Calculated properties

Crystal & Space group & System & Functional & Remark & Result & experiment \\
\hline
Y$_{2}$Sc$_{2}$InN$_{5}$ & C2/m & - & PET-OMat-S (machine-learned potential) & - & volume per atom 13.1 A^3/atom & - \\
PdAs$_{2}$ & I4/mmm & +1.2% equibiaxial strain in (001) & DFT (PBEsol) & - & D(E) averaged from about 0.2 eV below to about 0.2 eV above E$_{F}$ 0.409 states/eV per atom; ⟨v$_{F}$⟩ 7.971 10⁵ m/s & - \\
Rb$_{3}$GdF$_{6}$ & Fm$\bar{3}$m & - & PBE+U & - & unit-cell edge length a 9.799 angstrom & - \\
HfTiO$_{4}$ & Pc & uniaxial strain ε = +0.5% along [100] & DFT (PBE) & doubtful & hole eff. mass (directional harmonic avg.) 3.078 m_e & - \\
Al$_{3}$Ge & P6$_{3}$/mmc & - & DFT (PBEsol) & - & calculated E$_{gap}$ 0.00 eV & - \\
Sc$_{2}$InGaO$_{6}$ & R3 & +1% equibiaxial strain in (11$\bar{2}$0) & DFT (PBEsol) & - & lattice parameter c 14.12 angstrom; D$_{calc}$ 5.382 g/cm^3; mean nearest-neighbour (NN) spacing 2.018 angstrom; d$_{min}$(O–first shell) 1.957 angstrom; maximum first-shell O–neighbour separation r$_{max}$ 2.279 angstrom; ε$_{zz}$ (z normal to the (11$\bar{2}$0) plane) -0.893 % & - \\
In3P2As & I-4m2 & - & DFT (PBEsol) & - & calculated lowest direct band-gap energy E$_{dir}$ 0.216 eV & - \\
CoTe$_{2}$ & - & 2D slab & DFT (PBE) & - & lowest zone-center optical phonon frequency (negative if imaginary) 105.8 cm^-1 & - \\
WMoS$_{4}$ & P$\bar{6}$m2 & at a pressure of 6 GPa & PBE+D3(BJ) & - & ΔV/V -7.703 % & - \\
InGaSb$_{2}$ & P3m1 & - & PET-OMat-S (machine-learned potential) & without LO-TO splitting & highest optical phonon frequency at Γ 189 cm^-1 & - \\
CaCeZr2O7 & Imma & - & DFT (PBE) & - & unit-cell edge length a 7.451 angstrom; length of lattice vector b 7.600 angstrom; lattice parameter c 10.64 angstrom; D$_{calc}$ 5.234 g/cm^3; mean nearest-neighbour (NN) spacing 2.142 angstrom; d$_{min}$(Ce–first shell) 2.234 angstrom & - \\
HfZrTi$_{2}$O$_{8}$ & P422 & uniaxial strain ε = -3% along [110] & SCAN & - & calculated E$_{gap}$ 3.33 eV & - \\
Ba$_{2}$MgB$_{6}$O$_{12}$ & R$\bar{3}$ & at a pressure of 4.5 GPa & PBE+D3(BJ) & - & calculated E$_{gap}$ 5.60 eV & Ba2MgB6O12 (R-3) at ambient pressure: optical gap = 6.97 eV (single crystal, UV transmission cut-off) \\
InGaAlAs$_{3}$ & P3m1 & - & PET-MAD-S 1.6+D3(BJ) (machine-learned potential) & without LO-TO splitting & highest optical phonon frequency at Γ 370 cm^-1 & - \\
Al$_{2}$AsP & P$\bar{4}$m2 & - & PET-OMat-S+D3(BJ) (machine-learned potential) & - & lowest zone-center optical phonon frequency (negative if imaginary) 110.5 cm^-1 & - \\
cubic PbTiO$_{3}$ & - & optimized from Pm-3m input geometry & r2SCAN0 & - & calculated lowest direct band-gap energy E$_{dir}$ 3.779 eV & - \\
HfNb$_{2}$Mo$_{3}$N$_{6}$ & P3m1 & uniaxial strain ε = -3% along [1$\bar{1}$00] & DFT (PBEsol) & - & D(E) averaged from about 0.4 eV below to about 0.4 eV above E$_{F}$ 0.363 states/eV per atom; energy difference ΔE with respect to the unstrained lattice 13.07 meV atom⁻¹; σ (uniaxial, tension positive) -13.96 GPa & - \\
KLaSn$_{2}$O$_{6}$ & P4/mmm & +0.5% equibiaxial strain in (001) & DFT (PBE) & - & ε$_{zz}$ (z normal to the (001) plane) -0.300 % & - \\
Au$_{2}$Cu$_{3}$NiSn$_{2}$ & Pm & - & DFT (PBE) & - & unit-cell edge length a 5.651 angstrom; length of lattice vector b 4.432 angstrom; lattice parameter c 5.686 angstrom; D$_{calc}$ 11.41 g/cm^3; mean nearest-neighbour (NN) spacing 2.686 angstrom; conventional unit-cell parameter β 115.9 degrees & - \\
TaNbCo4 & R-3m & +4.5% biaxial strain in the (0001) plane & DFT (PBEsol) & - & magnetic moment per atom 0.27 μ_B/atom & - \\
Mg$_{7}$ZnO$_{8}$ & P2/m & -3% equibiaxial strain in (010) & rigid-ion Morse (force field) & - & volume per atom 9.1 A^3/atom & - \\
InGaN$_{2}$ & P3m1 & uniaxial strain ε = +2.4% along [1$\bar{1}$00] & GFN1-xTB (tight binding) & - & volume per atom 15.1 A^3/atom & - \\
GeSi$_{2}$ & Imma & - & GFN1-xTB (tight binding) & - & calculated E$_{gap}$ 0.32 eV & - \\
TiSiO$_{4}$ & Pmc2$_{1}$ & - & DFT (PBE) & - & formation enthalpy -2.91 eV/atom & - \\
InGaSe$_{2}$ & - & 2D slab & PBE0@PBE & - & calculated lowest direct band-gap energy E$_{dir}$ 3.011 eV & - \\
PbGe3 & P3m1 & - & DFT (LDA) & - & lowest zone-center optical phonon frequency (negative if imaginary) 30.22 cm^-1 & - \\
BiNi$_{7}$O$_{12}$ & Cm & - & PBE+U & - & formation enthalpy -1.00 eV/atom & - \\
CuZr & Cm & +1.5% equibiaxial strain in (001) & MACE-MPA-0 (machine-learned potential) & - & energy difference ΔE with respect to the unstrained lattice 2.513 meV atom⁻¹; mean biaxial stress (tension positive) 1.434 GPa & - \\
Ru$_{4}$GeP & P4mm & - & DFT (r2SCAN) & - & volume per atom 14.1 A^3/atom & - \\
CoNi2Si6 & I4/mmm & -0.5% biaxial strain in the (110) plane & DFT (LDA) & - & D(E) averaged from about 0.2 eV below to about 0.2 eV above E$_{F}$ 0.170 states/eV per atom & - \\
Gd2CuO4 & I4/mmm & -1% uniaxial strain along [110] & MACE-MPA-0 (machine-learned potential) & - & energy difference ΔE with respect to the unstrained lattice 1.134 meV atom⁻¹; σ (uniaxial, tension positive) -2.795 GPa & - \\
LiPN$_{2}$ & I$\bar{4}$2d & - & DFT (PBE) & - & volume per atom 9.5 A^3/atom & volume = 9.31 Å³/atom (diffraction) \\